Within PBE+D3(BJ), NbW3Se8 (Imm2) (at a pressure of 4 GPa) is found to have a d_max from Se to its first coordination shell of 2.560 Å and a relative volume change of -5.969 %.
Within PET-OMat-S+D3(BJ) (machine-learned potential), ordered Ba0.5Sr0.5TiO3 (Pmm2) (+1% (100) biaxial strain, out-of-plane dimension fixed) is found to have an E(ε) − E(0) of 2.244 meV atom⁻¹ and an avg. in-plane stress (+ = tension) of 2.774 GPa.
LiRhAl2 (Fm-3m) was studied in GGA-PBEsol, where its average DOS within approximately ±0.2 eV of the Fermi level equals 0.373 states/eV per atom, its avg. Fermi velocity v_F equals 8.141 10⁵ m/s, its VRH shear modulus G equals 62.82 GPa, its VRH-averaged elastic modulus E equals 161.8 GPa, its elastic tensor component C11 equals 167.2 GPa and its elastic tensor component C12 equals 106.7 GPa.
Within PET-OMat-S (machine-learned potential), IrNi2Si6 (P-3m1) is found to have a lowest Γ-point phonon frequency excluding acoustic modes (imaginary reported as negative) of 65.01 1/cm.
Mn2S3 (R-3c) was studied in HSE, where its magnetization M equals 0.0 Bohr magnetons per atom.
NbNiSi (F-43m) was studied in r²SCAN, where its elastic tensor component C44 equals 83.34 GPa, its ν (Hill average) equals 0.317, its v_L (polycrystal) equals 6.653 km s⁻¹, its speed of sound (shear waves, polycrystal) equals 3.442 km s⁻¹ and its elastic Debye temperature θ_D equals 465.6 K.
GaSe (I4/mcm) (ε = +2.4% along [110], all other strain components zero) was studied in r²SCAN, where its E(ε) − E(0) equals 1.745 meV atom⁻¹ and its axial stress under uniaxial loading (tensile positive) equals 1.150 GPa.
ordered ZnSi0.5Ge0.5N2 (Pc) was studied in GGA-PBEsol, where its volume equals 11 Å³ per atom.
Within HSE06@PBE, CdSO3 (P21/m) (lattice parameters set to PbSO3 values) is found to have a calculated minimum vertical band gap of 3.627 eV.
RbYOSe (Pmm2) was studied in GGA-PBEsol, where its E_f equals -2.0 eV per atom.
Within GGA-PBEsol, ordered Sc0.6Al0.4N (I4/mmm) (shear strain of +1.12% between the [110] and [001] directions) is found to have a calculated electronic band gap of 0.2 eV.
Within PET-OMAD-S (machine-learned potential), VSi5C6 (P-4m2) (+1.5% [001] uniaxial strain) is found to have an E(ε) − E(0) of 2.016 meV atom⁻¹ and an axial stress under uniaxial loading (tensile positive) of 4.103 GPa.
Within GGA-PBEsol, Zr10Al3Sn3 (P-62m) (remark: doubtful: it includes the strain energy of another functional's geometry) is found to have an E_f of -0.5 eV per atom.
Within GGA-PBEsol, L12 Pt3Sn (Pm-3m) is found to have a density of states at the Fermi level of 0.310 states/eV per atom, an avg. Fermi velocity v_F of 3.082 10⁵ m/s, a VRH shear modulus G of 69.36 GPa, a VRH-averaged elastic modulus E of 189.2 GPa, an elastic tensor component C11 of 307.1 GPa and an elastic tensor component C12 of 193.5 GPa.
Within GGA-PBEsol, MnO (R-3m) is found to have a volume of 10 Å³ per atom. Experiment gives MnO (Fm-3m) a volume of 10.97 Å³/atom (diffraction).
WGeSi (I4mm) ((001) in-plane biaxial strain of +3%) was studied in SCAN, where its average DOS within approximately ±0.2 eV of the Fermi level equals 0.094 states/eV per atom.
Zr4Co7Ge6 (Im-3m) ((111) in-plane biaxial strain of +2.4%) was studied in GGA-PBE, where its average DOS within approximately ±0.4 eV of the Fermi level equals 0.582 states/eV per atom, its E(ε) − E(0) equals 17.35 meV atom⁻¹ and its avg. in-plane stress (+ = tension) equals 7.614 GPa.
HfSnGe2O8 (Cm) (lattice parameters set to HfTiGe2O8 values) was studied in r²SCAN (remark: doubtful), where its harmonic mean of the directional hole effective masses equals 5.389 m_0.
Within SCAN, GeSiN2O (Cm) ((001) in-plane biaxial strain of -2.4%) is found to have a volume of 12 Å³ per atom.
Hf2Ti2CN3 (Pmm2) was studied in GGA-PBE, where its d_max from C to its first coordination shell equals 2.259 Å.
Pd4Au3Ag2Sn3 (P-3m1) (+2.4% biaxial strain in the (11-20) plane) was studied in rev-vdW-DF2, where its average DOS within approximately ±0.4 eV of the Fermi level equals 0.410 states/eV per atom.
Within PBE+U, NaV6Au2O12 (P-3) is found to have an E_f of -1.9 eV per atom.
ordered NbMoSe2.5Te1.5 (Pm) (+0.8% [001] uniaxial strain) was studied in PBE+D3(BJ), where its volume equals 22 Å³ per atom.
Within PET-OMat-S (machine-learned potential), LiOs2AgO6 (R32) is found to have a volume of 11 Å³ per atom.
NiCu4 (R-3m) was studied in SCAN, where its average DOS within approximately ±0.2 eV of the Fermi level equals 0.452 states/eV per atom.
marcasite FeS2 (Pnnm) was studied in GGA-PBE, where its B_0 equals 148 GPa. Experimentally, it has a bulk modulus of 146.5 GPa (powder, high-pressure X-ray diffraction).
ordered Ta0.2Nb0.8N (R-3m) (at a pressure of 3 GPa) was studied in GGA-PBE (remark: doubtful), where its average DOS within approximately ±0.2 eV of the Fermi level equals 0.422 states/eV per atom.
CsCl-type CsAu (at a pressure of 6 GPa) was studied in B3LYP, where its calculated minimum vertical band gap equals 1.598 eV.
ScAl3O6 (R3) (ε = +3.6% along [0001], all other strain components zero) was studied in GGA-PBEsol, where its mean distance to the closest neighbouring atom equals 1.902 Å, its distance from aluminum to the closest atom in its first coordination shell equals 1.878 Å and its d_max from Al to its first coordination shell equals 2.050 Å.
PbSi3C4 (Amm2) was studied in GGA-PBEsol, where its volume equals 12 Å³ per atom.
alpha-NaAlO2 (+1% [1-100] uniaxial strain) was studied in r²SCAN, where its lowest Γ-point phonon frequency excluding acoustic modes (imaginary reported as negative) equals 205.9 1/cm, its ε_∞ (isotropic average) equals 2.791 and its static refractive index n(0) averaged over directions equals 1.671. When unstrained NaAlO2 (Pna21) is measured, the refractive index is 1.566 (at 589 nm).
Ag2Ni3 (R-3m) was studied in GGA-PBEsol, where its mass density equals 10.00 g/cm^3, its mean distance to the closest neighbouring atom equals 2.513 Å, its a-axis lattice constant equals 2.658 Å, its lattice constant c equals 31.88 Å and its ⟨d⟩ from the Ni site to its 12 NNs equals 2.582 Å.